Computed values

We ran HSE06 on the palladium tin arsenide PdSn$_4$As$_2$ (space group C2/m, no. 12) and found that its theoretical band gap in the presence of spin-orbit coupling is 0.00 eV.
When ZrTa2Ir9 (space group P4/mmm) is calculated with r2SCAN, the theoretical band gap in the presence of spin-orbit coupling is 0.00 eV.
When the bismuth platinum gallium oxide BiPtGaO$_6$ (space group P$\bar{3}$1c, no. 163) is calculated with r2SCAN, the theoretical band gap in the presence of spin-orbit coupling is 0.00 eV.
When RhAuBi2 (space group P-3m1) is calculated with r2SCAN, the theoretical band gap in the presence of spin-orbit coupling is 0.00 eV.
When the zirconium titanium gold nitride Zr$_2$Ti$_4$Au$_3$N$_3$ (space group C2/c, no. 15) is calculated with r2SCAN, the theoretical band gap in the presence of spin-orbit coupling is 0.00 eV.
When Co2PdTe3 (space group P21/m) is calculated with r2SCAN+rVV10, the theoretical band gap in the presence of spin-orbit coupling is 0.00 eV.
When hafnium (space group Cmcm, no. 63) is calculated with r2SCAN, the theoretical band gap in the presence of spin-orbit coupling is 0.00 eV. Measurements on Hf (phase not stated) find a band gap of 0 eV (a metal, no gap).
We ran HSE06 on Ba$_2$SnGeN (space group P2$_1$/m, no. 11) and found that its theoretical band gap in the presence of spin-orbit coupling is 0.00 eV.
We ran r2SCAN+U+rVV10 on NiMnI6 (space group C2/m) and found that its theoretical band gap in the presence of spin-orbit coupling is 0.00 eV.
When the strontium mercury bismuth arsenide Sr$_2$HgBiAs (space group P2$_1$/m, no. 11) is calculated with HSE06, the theoretical band gap in the presence of spin-orbit coupling is 0.00 eV.
When SrRu4Sb12 (space group Im-3) is calculated with r2SCAN, the theoretical band gap in the presence of spin-orbit coupling is 0.00 eV. Measurements on SrRu4Sb12 (Im-3) find a band gap of 0 eV (a metal, no gap).
When Ra$_5$GeBr$_5$ (space group C2/m, no. 12) is calculated with r2SCAN+rVV10, the theoretical band gap in the presence of spin-orbit coupling is 0.00 eV.